Simulation summary

compound  space group  case  functional  remark  result  experiment
InGaAlSb3  P3m1  -  GGA-PBE  without LO-TO splitting  maximum zone-center phonon frequency (no LO-TO splitting) 303 cm-1  -
GaInMg₃O₆  No. 160  -4.5% uniaxial strain along [0001], other dimensions held  GGA-PBEsol  -  mean nearest-neighbor separation 1.928 Å; shortest center-to-vertex distance in the O coordination polyhedron 1.877 Å; d_max from O to its first coordination shell 2.168 Å  -
thortveitite-type In₂Si₂O₇  -  -  GW (G0W0@PBEsol)  -  calculated direct band gap 4.997 eV  -
2H-ZnSe  -  -  PBE+D3(BJ)  -  E_f -0.65 eV per atom  ZnSe (F-43m): formation enthalpy -163 kJ/mol (298 K)
K3NaCrCl6  R-3m  -  r²SCAN  -  DOS near E_F (about ±0.4 eV) 0.240 states/eV per atom; spin polarization ratio near the Fermi energy 100 %; largest on-site spin moment 3.769 μB  -
Mo₂VN₃  No. 164  -  SevenNet-0 (machine-learned potential)  -  lowest optical phonon frequency at Γ (imaginary shown as negative) 69.56 cm-1  -
NiPtCo  No. 44  +1.5% uniaxial strain along [100]  vdW-DF-cx  -  calculated band gap 0.00 eV  -
Nb5Si3  I4/mcm  +3% biaxial strain in the (001) plane, other dimensions held  CHGNet 0.3.0 (machine-learned potential)  -  strain energy per atom 30.24 meV per atom; mean in-plane stress σ_∥ (positive = tensile) 9.430 GPa  -
ZnS  No. 156  +0.8% uniaxial strain along [1-100]  PET-OMat-S (machine-learned potential)  -  V/N 20.3 A^3/atom  unstrained ZnS (8-layer polytype, P63mc): volume 19.71 Å³/atom (diffraction)
NbW3S8  Cm  -3% uniaxial strain along [010]  r2SCAN+D3(BJ)  -  V/N 17.7 A^3/atom  -
Hf2SnGeO8  Immm  -  MACE-MPA-0 (machine-learned potential)  -  lowest optical phonon frequency at Γ (imaginary shown as negative) 66.31 cm-1  -
AlGa₄P₅  No. 8  -  GGA-PBE  -  shortest center-to-vertex distance in the Ga coordination polyhedron 2.382 Å; d_max from Ga to its first coordination shell 2.387 Å  -
TiMoN2  P-6  +4.5% biaxial strain in the (0001) plane  GGA-PBEsol  -  strain along the (0001) plane normal -1.554 %  -
ScBN₂  No. 156  -  GGA-PBEsol  -  lowest optical phonon frequency at Γ (imaginary shown as negative) 162.6 cm-1; direction-averaged optical dielectric constant 7.803  -
scheelite-type CrYO₄  -  -  SCAN  -  DOS near E_F (about ±0.4 eV) 0.236 states/eV per atom; spin polarization ratio near the Fermi energy 99.99 %; largest on-site spin moment 1.001 μB  -
GaAl2  P-3m1  +2.4% biaxial strain in the (0001) plane  GGA-PBEsol  doubtful  strain energy per atom 5.070 meV per atom  -
Ni₄CeSi  No. 65  +1.5% biaxial strain in the (001) plane  GGA-PBE  -  cell length a 5.156 Å; lattice parameter b 8.279 Å; unit-cell parameter c 3.976 Å; crystallographic density D_x 7.886 g/cm3; mean nearest-neighbor separation 2.476 Å; shortest center-to-vertex distance in the Ce coordination polyhedron 2.821 Å  -
InCo₂ZrSc  No. 65  -  PET-OMat-S (machine-learned potential)  -  E_f -0.34 eV per atom  -
MoSb₂  No. 58  -  GGA-PBEsol  -  V/N 22.8 A^3/atom  -
GeSi₃C₃Sn  No. 156  -  optB88-vdW  -  DOS near E_F (about ±0.4 eV) 0.140 states/eV per atom  -
Zr₅TaC₄Si₂  No. 164  -  LDA  -  V/N 14.2 A^3/atom  -
ZnBi₃N  No. 221  on the lattice of Ir3ZnN  GGA-PBE  doubtful  DOS near E_F (about ±0.2 eV) 0.550 states/eV per atom  -
In3B4P7  Cm  at 2 GPa  r2SCAN+rVV10  doubtful  calculated direct band gap 0.467 eV  -
Zr₂SrBaO₆  No. 38  -0.75% uniaxial strain along [010]  GGA-PBEsol  -  V/N 14.4 A^3/atom  -
Bi₂O₂Se  No. 166  -  PBE+D3  -  V/N 20.7 A^3/atom  Bi2O2Se (I4/mmm): volume 18.49 Å³/atom (diffraction)
tetragonal InTe  I4/mcm  -  GGA-PBE  doubtful  lowest optical phonon frequency at Γ (imaginary shown as negative) -87.31 cm-1  -
Mg₂Pb₂Li₂O₅  No. 164  -  MACE-MPA-0 (machine-learned potential)  -  lowest optical phonon frequency at Γ (imaginary shown as negative) 26.01 cm-1  -
Zn₄HgS₅  No. 160  -1% uniaxial strain along [1-100]  GGA-PBEsol  -  unit-cell parameter c 47.76 Å; crystallographic density D_x 5.093 g/cm3; mean nearest-neighbor separation 2.334 Å; shortest center-to-vertex distance in the Zn coordination polyhedron 2.303 Å; d_max from Zn to its first coordination shell 2.342 Å; average strain perpendicular to the loading direction 0.311 %  -
Zn₂SrGe₂  No. 139  -1% uniaxial strain along [100]  r²SCAN  -  DOS near E_F (about ±0.2 eV) 0.183 states/eV per atom; strain energy per atom 0.630 meV per atom; applied uniaxial stress (σ > 0 for tension) -1.023 GPa  -
Cu2ZnSnS4  I-4  -  revPBE  doubtful: the gap is so narrow that the bands may be crossed or inverted  calculated direct band gap 0.074 eV  -
CrLaGe₃  No. 194  -1.5% uniaxial strain along [11-20]  GGA-PBE  -  DOS near E_F (about ±0.2 eV) 0.391 states/eV per atom; spin polarization ratio near the Fermi energy -45.15 %; largest on-site spin moment 1.559 μB; strain energy per atom 2.604 meV per atom; applied uniaxial stress (σ > 0 for tension) -2.755 GPa  unstrained CrLaGe3 (hexagonal perovskite, P63/mmc): ordered moment 1.4 μB (for Cr, 5 K, neutron powder diffraction)
Cd5HgSe3Te3  Cm  +0.5% uniaxial strain along [100]  GGA-PBEsol  -  d_max from Te to its first coordination shell 2.816 Å; average strain perpendicular to the loading direction -0.187 %  -